Calculated properties

SnGeSi2O8 [#6], biaxial ε∥ = +0.75%, (001) plane by HSE06@PBE → theoretical Eg (direct) 4.138 eV
wurtzite boron nitride, +3% biaxial strain parallel to (0001), zero out-of-plane strain by GW (G0W0 from PBE) → theoretical Eg (direct) 9.711 eV; vs experiment: BN (hexagonal (h-BN), P63/mmc): smallest direct gap 6.45 eV (film, doped, 300 K, photocurrent excitation spectroscopy)
wurtzite GaAs [P63mc] by GW (G0W0 from PBE) → theoretical Eg (direct) 0.920 eV; vs experiment: GaAs (zincblende, F-43m): band gap 1.42 eV (298 K)
In2NBr [#160], at 4 GPa by GLLB-SC → theoretical Eg (direct) 1.555 eV
delafossite copper tantalum nitride, biaxial ε∥ = +2.4%, (0001) plane by GGA-PBE → theoretical Eg (direct) 0.893 eV
Al2SeS [#187], constrained to the Ga2SeS lattice by HSE06@PBE → theoretical Eg (direct) 2.928 eV
GaIn3Se3S [#156], biaxial ε∥ = +0.75%, (0001) plane by HSE06@PBE → theoretical Eg (direct) 0.953 eV
SiO2 [P6222], +1% biaxial strain in the (0001) plane by WC → theoretical Eg (direct) 5.970 eV; vs experiment: unstrained SiO2 (P42/mnm): optical gap 8.75 eV (single crystal, 290 K, optical absorption threshold)